Calculated properties

We ran DFT (PBE) on iridium cobalt silicide (IrCoSi₂) (space group P2₁) (uniaxial strain ∥ [001]: -2.4%) and found that its lattice constant a is 4.649 Å, its lattice constant b is 4.669 Å, its lattice constant c is 4.514 Å, its density is 10.42 g/cm³, its mean distance to the nearest neighbour is 2.364 Å and its shortest distance from Si to its first shell of neighbours is 2.319 Å.
We ran DFT-LDA on ordered Mg₀.₅Zn₀.₅O (space group P3m1) (biaxial ε∥ = +1.5%, (0001) plane) and found that its lattice constant a is 3.278 Å, its lattice constant c is 19.90 Å, its density is 4.365 g/cm³, its mean distance to the nearest neighbour is 1.961 Å, its shortest distance from O to its first shell of neighbours is 1.952 Å and its longest distance from O to its first shell of neighbours is 1.981 Å.
We ran DFT-LDA on platinum nickel silicide (PtNi₃Si₄) (space group R3) and found that its lattice constant a is 6.469 Å, its lattice constant c is 7.834 Å, its density is 8.484 g/cm³, its mean distance to the nearest neighbour is 2.345 Å, its shortest distance from Si to its first shell of neighbours is 2.323 Å and its longest distance from Si to its first shell of neighbours is 2.993 Å.
When PbHfO₃ (lead hafnate) (space group Pbam) (uniaxial strain ∥ [010]: +1%) is calculated with DFT (PBE), the lattice constant a is 5.879 Å, the lattice constant b is 11.89 Å, the lattice constant c is 8.217 Å, the density is 10.03 g/cm³, the mean distance to the nearest neighbour is 2.167 Å and the shortest distance from Hf to its first shell of neighbours is 2.051 Å. Experiment gives PbHfO3 (Pbam) a = 5.858, b = 11.722, c = 8.225 Å (diffraction, on the paper's own axes).